DFT results

crystal  symmetry  case  functional  remark  result  lab value
Rh3Hf2Sc  P4/mmm, tetragonal  -  AM05  -  electronic DOS in a window of about ±0.2 eV centered on the Fermi energy 0.744 states/eV per atom  -
KMnTe2  I-4m2  -  DFT (PBEsol)  -  cell parameter a 4.302 Å; c lattice constant 13.53 Å; calculated density 4.633 g/cc; avg. NN distance rNN 2.844 Å  -
Ga2CuLiSe4  I-42m, tetragonal  +0.5% [100] uniaxial strain  hybrid DFT (HSE06)  -  volume 22.6 Å³ per atom  -
Zn4CdMgSe4STe  P1, triclinic  -  DFT (r2SCAN)  -  static dielectric constant 9.1  -
HfZrO4  Cmmm  +0.5% biaxial strain in the (100) plane  DFT (r2SCAN)  without LO-TO splitting  highest phonon wavenumber at q = 0 (without LO–TO splitting) 788 cm^-1  -
Zn4Mg4S5Se3  R3m, rhombohedral  -  PET-OMAD-S (machine-learned potential)  -  enthalpy of formation -1.02 eV per atom  -
CoC2N2S2  P-1, triclinic  -  evGW0@r2SCAN  -  theoretical band gap 1.94 eV  CoC2N2S2 (C2/m): band gap 3.2 eV (powder, diffuse reflectance)
In4NP2As  Amm2  -  DFT (PBEsol)  -  enthalpy of formation -0.02 eV per atom  -